Computed values

Compound & Space group & Case & Functional & V/N [Å³ per atom] & experiment \\
\hline
Y2CN2O2 & P-3m1 & - & r²SCAN & 13.9 & - \\
trigonal Ba3Zn2 & P-3m1, no. 164 & - & AM05 & 38.8 & - \\
YTaAs & I4/mmm & - & r²SCAN & 20.4 & - \\
HgPbS2 & P-4m2 & at 2 GPa & rVV10 & 30.4 & - \\
tetragonal AlN & P42/mnm, no. 136 & - & optPBE-vdW & 11.1 & AlN (P63mc): volume 10.43 Å³/atom (diffraction) \\
chalcopyrite-type CuPN2 & - & +0.75% uniaxial deformation along [110] & r²SCAN & 9.6 & - \\
orthorhombic CdZn2Se3 & Imm2, no. 44 & 4 GPa & DFT-LDA & 22.2 & - \\
tetragonal HfPd2Cu & I4/mmm, no. 139 & - & vdW-DF3-opt2 & 15.2 & - \\
rhombohedral NaNCO & R3m, no. 160 & - & SevenNet-0 (machine-learned potential) & 14.7 & volume 13.93 Å³/atom (diffraction) \\
TaSe2 & P-6m2 & -2% biaxial strain in the (0001) plane & HSE06+D3(BJ) & 19.7 & unstrained TaSe2 (P63/mmc): volume 21.75 Å³/atom (diffraction) \\
L12 ScIr3 & Pm-3m, no. 221 & - & DFT-LDA & 14.6 & - \\
orthorhombic CdHgSeTe & Pmm2, no. 25 & - & Stillinger-Weber (force field) & 30.8 & - \\
rhombohedral SiGe & R-3m, no. 166 & - & WC & 21.4 & - \\
monoclinic Lu2O3 & C2/m & - & HSE & 13.0 & Lu2O3 (I213): volume 13.94 Å³/atom (diffraction) \\
monoclinic Sb2Se2Te & Cm, no. 8 & - & r2SCAN+D4+SOC & 29.1 & Sb2Se2Te (R3m): volume 28.79 Å³/atom (diffraction) \\
TiMo2Si2C5 & R3m & +1% biaxial strain in the (0001) plane & HSE & 11.8 & - \\
monoclinic Ca4SOF4 & C2/m, no. 12 & - & DFT-LDA & 14.5 & - \\
tetragonal ZrSnO4 & I-4m2, no. 119 & +1.6% (001) biaxial strain & GGA-PBEsol & 14.3 & - \\
cubic Nb6PtAu & Pm-3, no. 200 & - & r²SCAN & 17.5 & - \\
orthorhombic ZrNbB4 & Pmmm, no. 47 & 1:1 superlattice & SCAN & 9.7 & - \\
orthorhombic Mg2Zn3S4Se & Imm2, no. 44 & - & PET-OMat-S (machine-learned potential) & 22.0 & - \\
monoclinic SrAgO2 & C2/m, no. 12 & +2.4% uniaxial deformation along [001] & PET-MAD-S 1.6 (machine-learned potential) & 15.6 & - \\
orthorhombic AgCNS & Pnnm, no. 58 & +1.5% (001) biaxial strain & GGA-PBEsol & 20.1 & unstrained AgCNS (Pnnm): volume 20.16 Å³/atom (diffraction) \\
trigonal HfZr2S6 & P-31m, no. 162 & - & PET-OMat-S+D3(BJ) (machine-learned potential) & 21.7 & - \\
tetragonal Al5As2Sb3 & I-4m2, no. 119 & +2% (001) biaxial strain & r²SCAN & 27.3 & - \\
trigonal AlTe & P-3m1, no. 164 & - & rVV10 & 32.2 & - \\
trigonal GeSi3 & P3m1, no. 156 & +2.4% (0001) biaxial strain & PET-OMAD-S (machine-learned potential) & 21.4 & - \\
CsSrIrH6 & F-43m & - & GGA-PBEsol & 14.7 & - \\
tetragonal Cd4Co & I4/m, no. 87 & +2.25% (001) biaxial strain & HSEsol & 18.5 & - \\
orthorhombic Ga4BSb5 & Imm2, no. 44 & - & GGA-PBEsol & 26.1 & - \\
trigonal MgCd3Hg2S6 & P3m1, no. 156 & +1.6% uniaxial deformation along [11-20] & B3LYP & 26.5 & - \\
tetragonal LiZnPO4 & I-4, no. 82 & - & GGA-PBEsol & 11.8 & LiZnPO4 (Cc): volume 11.97 Å³/atom (diffraction) \\